Simulation summary

WC-type NbN (at 4.5 gigapascals) was studied in AM05 (remark: doubtful), where its Drude plasma energy ħω_p along the c axis equals 1.462 eV. Measurements on NbN (Fm-3m) find a plasma energy of 8.89 eV (film, Drude-Lorentz fit to a published dielectric function).

Within r2SCAN, Hf (P6/mmm) (remark: doubtful) is found to have a Drude plasma energy ħω_p along the c axis of 3.356 eV and a c-axis resistivity scaling figure of merit (ρ0λ) of 19.54 10⁻¹⁶ Ω m².